Within PBEsol, Ti6CN5 (R32) is found to have a formation energy from the elements of -1.34 eV per atom.
Within GLLB-SC, BeCd3Se2Te2 (Cmm2) is found to have an effective mass of electrons of 0.13 m0.
Within HSE06, Na2CuAs (Cmcm) is found to have an average volume per atom of 21.2 Å³ per atom.
Within PBEsol, rubidium monoxide (P4₂/mnm) (remark: without LO-TO splitting) is found to have a highest Γ-point phonon frequency of 255 cm^-1.
Ba4Li3AgAs4 (Imm2) was studied in LDA, where its theoretical smallest direct gap equals 0.768 eV.
Within HSE06, AlGa₃TiO₈ (aluminum gallium titanium oxide) (Cm) (at p = 10 GPa) is found to have a theoretical E_g of 4.46 eV.
Within PBEsol, the Ca-Ti-Cu compound CaTiCu₂ (P4/mmm) is found to have an average volume per atom of 17.1 Å³ per atom.
ceria (CeO2) (Fm-3m) (-4.5% biaxial strain in the (110) plane) was studied in LDA+U, where its theoretical smallest direct gap equals 2.647 eV. Experimentally, unstrained CeO2 (cubic fluorite, Fm-3m) has a smallest direct gap of 3.27 eV (powder, UV-vis absorption).
Within HISS, In₄NPAs₂ (R3m) is found to have a theoretical E_g of 0.00 eV.
EuIr₃B₂ (europium iridium boride) (P6/mmm) was studied in PET-OMat-S (machine-learned potential), where its lowest optical phonon frequency at Γ (imaginary shown as negative) equals 91.15 cm^-1.
Within PBEsol+SOC, the Hf-Fe-Co-Pt compound Hf₃FeCo₂Pt₆ (C2/m) is found to have an electronic density of states near the Fermi level (within about 0.4 eV) of 0.637 states/eV per atom, a highest spin moment of any atom of 2.250 Bohr magnetons and a maximum magnitude of the site-projected orbital moment of 0.044 Bohr magnetons.
CaPd3B (P4mm) was studied in rev-vdW-DF2, where its electronic density of states near the Fermi level (within about 0.2 eV) equals 0.372 states/eV per atom.
Within HSE06, Sc₂InN₃ (scandium indium nitride) (C2/c) is found to have a theoretical E_g of 2.51 eV.
Sn₂Si₂Ge (R3m) was studied in r²SCAN, where its unit-cell edge length a equals 4.202 Å, its cell length c equals 51.58 Å, its crystallographic density D_x equals 4.625 g/cc, its average nearest-neighbor distance ⟨d_NN⟩ equals 2.506 Å, its shortest Ge–neighbor distance in the first coordination shell equals 2.391 Å and its maximum distance from Ge to its first-shell neighbors equals 2.606 Å.
Within rev-vdW-DF2, Pb₃HgSe₂Te₂ (R3̄m) is found to have an average volume per atom of 31.4 Å³ per atom.
Na₂Ga₂O₂SSe (Pm) (+1% (001) biaxial strain) was studied in HISS, where its theoretical E_g equals 4.05 eV.
CsBe₄As₃ (cesium beryllium arsenide) (P4/mmm) was studied in MS0, where its effective mass of electrons equals 0.37 m0.
Pb₃SiGe₈ (P1) was studied in LDA (remark: doubtful: it includes the strain energy of another functional's geometry), where its ΔE_mix vs. Imm2 PbGe₂ and Imm2 SiGe₂ equals 16.33 meV atom⁻¹.
Within PET-OMAD-S (machine-learned potential), TiTaC₂ (titanium tantalum carbide) (P4mm) is found to have an average volume per atom of 10.4 Å³ per atom.
Within MS0, Hf4C3N (P4/mmm) is found to have a formation energy from the elements of -1.21 eV per atom.
Within PBEsol, MgBeSi₂P₄ (I4̄) is found to have a hole eff. mass (directional harmonic avg.) of 0.368 m0, a shear modulus (VRH average) of 46.00 GPa, an aggregate Young's modulus Y (VRH) of 117.1 GPa, a Γ-point frequency of the computational cell's topmost phonon branch of 523.7 cm^-1, a VRH Poisson's ratio of 0.273 and a longitudinal acoustic velocity (polycrystalline average) of 7.866 km s⁻¹.
Cr₄N (chromium nitride) (Cmmm) was studied in WC, where its electronic density of states near the Fermi level (within about 0.2 eV) equals 1.057 states/eV per atom.
Within PET-OMat-S+D3(BJ) (machine-learned potential), BeMgSn2P4 (I-42m) is found to have a lowest optical phonon frequency at Γ (imaginary shown as negative) of 94.39 cm^-1.
Within optB88-vdW, Ti₅MoN₆ (titanium molybdenum nitride) (P6̄2m) (remark: doubtful: it includes the strain energy of another functional's geometry) is found to have a formation energy from the elements of -1.51 eV per atom.